According to r2SCAN0, CsNa2P in Pmmn has a theoretical smallest direct gap of 1.890 eV.
According to DFT-LDA, Ga3P2Sb in I-4m2, tetragonal has a theoretical smallest direct gap of 0.512 eV. In experiments on Ga3P2Sb (alloy, F-43m), the band gap is 1.7 eV (film, spectroscopic ellipsometry).
At the r2SCAN meta-GGA level, YCoIrGe2 in I-4m2 shows a theoretical band gap of 0.00 eV.
At the r2SCAN meta-GGA level, Cu3In in I4/mmm, tetragonal shows a formation energy of 0.01 eV/atom.
According to DFT-LDA, Co8N in Fm-3m has a net magnetic moment of 1.18 μB/atom.
At the HSEsol level, AuLi2PSe4 in I-42m, tetragonal (remark: doubtful) shows a mean electron effective mass of 0.29 m_e.
At the MACE-MPA-0 (machine-learned potential) level, Mg4IrAgGe2 in P-6m2, hexagonal shows a bulk modulus of 73 GPa.
At the DFT (PBEsol) level, Ti6RuTe2 in P-62m, hexagonal (remark: without LO-TO splitting) shows a highest zone-center phonon frequency of 305 cm-1.